GGA-PBE predicts that SnNbBa₂O₆ in P4/mmm, tetragonal has a density of 6.255 g/cm³, a mean distance to the nearest neighbour of 2.221 Å, a lattice constant a of 6.069 Å, a lattice constant c of 4.196 Å and a mean distance from the Nb site to its 6 nearest neighbours of 2.020 Å. GGA-PBEsol predicts that Ce₂AsO₂ in I4/mmm, tetragonal has a density of 7.219 g/cm³, a mean distance to the nearest neighbour of 2.482 Å, a lattice constant a of 3.831 Å, a lattice constant c of 12.13 Å and a mean distance from the As site to its 22 nearest neighbours of 3.569 Å. GGA-PBE predicts that Sc₂BaSi₂ in P4mm, tetragonal has a density of 2.795 g/cm³, a mean distance to the nearest neighbour of 2.786 Å, a lattice constant a of 4.814 Å, a lattice constant c of 7.268 Å and a mean distance from the Ba site to its first shell of neighbours of 3.225 Å. GGA-PBEsol gives MnCaF₄ in I4/mcm, tetragonal a density of 3.745 g/cm³, a mean distance to the nearest neighbour of 2.119 Å, a lattice constant a of 5.344 Å, a lattice constant c of 10.62 Å and a mean distance from the Mn site to its 4 nearest neighbours of 2.077 Å. GGA-PBE gives Cu2RhCoAl4 in P4/mmm a density of 6.374 g/cm³, a mean distance to the nearest neighbour of 2.537 Å, a lattice constant a of 5.905 Å, a lattice constant c of 2.965 Å and a mean distance from the Cu site to its 8 nearest neighbours of 2.561 Å. r²SCAN predicts that Al₄In₂Sb₃As₃ in Cm, monoclinic has a density of 4.630 g/cm³, a mean distance to the nearest neighbour of 2.556 Å, a lattice constant a of 14.20 Å, a lattice constant b of 4.269 Å, a lattice constant c of 12.11 Å and a β of the conventional cell of 115.0 °. GGA-PBE predicts that SrCa2Pd3O6 in Cmmm has a density of 5.955 g/cm³, a mean distance to the nearest neighbour of 2.169 Å, a lattice constant a of 5.739 Å, a lattice constant b of 17.21 Å, a lattice constant c of 3.293 Å and a mean distance from the Pd site to its 4 nearest neighbours of 2.030 Å. In experiments on GeO2 (P3121), the density is 4.25 g/cm³ (hexagonal, 298 K) and a = 4.987, c = 5.652 Å (alpha-quartz type, 300 K, diffraction). GGA-PBE predicts that alpha-quartz GeO2 in P3121 has a density of 4.021 g/cm³, a lattice constant a of 5.086 Å and a lattice constant c of 5.787 Å.